DFT results

r2SCAN meta-GGA run on AuSiY (space group P-6m2, No. 187) finished: mean atomic volume = 20.8 Å3/atom; vs observed: AuSiY (P63mc): volume 20.03 Å³/atom (diffraction)
r2SCAN meta-GGA run on BPRu2 (space group Pmn21, No. 31) finished: ΔH_f = -0.28 eV/atom
r2SCAN meta-GGA run on MnSi2Y2 (space group C2/m, No. 12) finished: largest atom-resolved magnetic moment = 3.47 μ_B, J_s = 0.00 T, modulus of the electron spin polarization P(E_F) = 0.0 %, E(lowest non-FM order) − E(FM) = -146 meV per magnetic atom
r2SCAN+rVV10 run on BaCl6Th (space group P42/m, No. 84) finished: mean atomic volume = 35.5 Å3/atom
DFT (PBE) run on O3PbSe (space group P21/c, No. 14) finished: mean atomic volume = 17.9 Å3/atom; vs observed: O3PbSe (P21/m): volume 16.00 Å³/atom (diffraction)
r2SCAN meta-GGA run on AsBeO6V (space group P1, No. 1) finished: calculated E_gap = 2.99 eV
r2SCAN meta-GGA run on RbSbZn (space group P63/mmc, No. 194) finished: crystal density = 4.48 g/cc, cohesive energy of the solid = 2.10 eV/atom
G0W0 from r2SCAN run on chalcopyrite Ga2AsP (space group I-42d), start: r²SCAN finished: smallest direct energy gap from single-shot GW with r²SCAN orbitals and eigenvalues = 2.14 eV, direct QP gap minus fundamental QP gap (G_0W_0 from r2SCAN) = 0.00 eV; vs observed: GaP0.5As0.5 (alloy, F-43m): smallest direct gap 2.04 eV (polycrystal, 1e+17 carriers per cm³, 300 K, electroreflectance)
r2SCAN meta-GGA run on IrZr2 (space group I4/mcm, No. 140) finished: mean atomic volume = 20.4 Å3/atom
HSE06 with spin-orbit coupling run on AuCaP (space group P63/mmc, No. 194) finished: HSE06 band gap reduction due to spin-orbit coupling = 0.00 eV
r2SCAN meta-GGA run on CaSi2CN2 (space group Cc) finished: mean atomic volume = 11.5 Å3/atom
DFT (PBE) run on Ho2CuGe4O12 (space group P-1) finished: crystal density = 5.62 g/cc, ΔE vs. competing phases = 8 meV atom⁻¹
DFT (PBE) run on K2FeF5 (space group C2/m) finished: crystal density = 2.98 g/cc, ΔE vs. competing phases = -7 meV atom⁻¹, cohesive energy of the solid = 4.13 eV/atom; vs observed: K2FeF5 (orthorhombic, Pn2_1a, Pna21): density 3.16 g/cm³ (measured density)
r2SCAN meta-GGA run on CaMn2O6Sr (space group Pmn21, No. 31) finished: mean atomic volume = 10.6 Å3/atom
r2SCAN+U run on La2MnNiO6 (space group C2/m, No. 12) finished: crystal density = 6.95 g/cc
r2SCAN meta-GGA run on CuF4Na2 (space group P21/c, No. 14) finished: maximum spin polarization of the current over all directions = 0.0 %, maximum altermagnetic splitting ΔE_max = 0.00 eV, average AM spin splitting = 0.000 eV, energy of the lowest non-altermagnetic order relative to the lowest altermagnetic order = 0.0 meV per magnetic atom
r2SCAN+rVV10 run on F6GeHg3O2 (space group P-3m1, No. 164) finished: magnetization M = 0.00 μB/atom
r2SCAN meta-GGA run on La2FeIrO6 (space group P21/c) finished: crystal density = 8.31 g/cc, cohesive energy of the solid = 6.19 eV/atom
r2SCAN+rVV10 run on PbSb2Te4 (space group R-3m, No. 166) finished: crystal density = 6.87 g/cc, ΔE vs. competing phases = 7 meV atom⁻¹, cohesive energy of the solid = 2.90 eV/atom
r2SCAN+rVV10 run on CdO6SnTe (space group P312, No. 149) finished: magnetization M = 0.00 μB/atom
DFT (PBE) run on B2WZr (space group Amm2, No. 38) finished: crystal density = 10.46 g/cc, ΔE vs. competing phases = 133 meV atom⁻¹, cohesive energy of the solid = 7.40 eV/atom, Fermi-level density of states = 0.20 per eV per atom
r2SCAN meta-GGA run on HfNb4GeB2 (space group I4/mcm) finished: mean atomic volume = 14.7 Å3/atom
DFT (PBE) run on AsCoO6V (space group P42nm, No. 102) finished: bulk modulus K = 214 GPa
r2SCANh run on Na2O3Ti (space group Cmc21, No. 36) finished: ΔH_f = -2.65 eV/atom; vs observed: Na2O3Ti (phase not stated): formation enthalpy -1591.2 kJ/mol (298 K)
r2SCAN+rVV10 run on FeO(OH) (space group Pca21) finished: mean atomic volume = 7.8 Å3/atom; vs observed: FeO(OH) (Cmc21): volume 9.32 Å³/atom (diffraction)
r2SCAN meta-GGA run on O4SbYb (space group I41/amd, No. 141) finished: mean atomic volume = 14.2 Å3/atom
r2SCAN meta-GGA run on BaCuNbO6Sr (space group F-43m, No. 216) finished: crystal density = 6.26 g/cc, ΔE vs. competing phases = 50 meV atom⁻¹, cohesive energy of the solid = 5.66 eV/atom
HSE06+D3 run on At3Cr (space group R-3, No. 148) finished: calculated smallest valence-to-conduction band separation at the same k-point = 1.38 eV, crystal density = 8.21 g/cc
r2SCAN+rVV10 run on F4HgSr (space group I41/amd, No. 141) finished: crystal density = 6.73 g/cc, ΔE vs. competing phases = 10 meV atom⁻¹, cohesive energy of the solid = 4.00 eV/atom
r2SCAN+rVV10 run on PbBiTe2Br (space group P63mc) finished: mean atomic volume = 35.2 Å3/atom
r2SCAN+rVV10 run on AlInNa2Se4 (space group I-4, No. 82) finished: calculated E_gap = 2.49 eV
HSE06 hybrid DFT run on F3FrPd (space group R-3m, No. 166) finished: ΔH_f = -1.97 eV/atom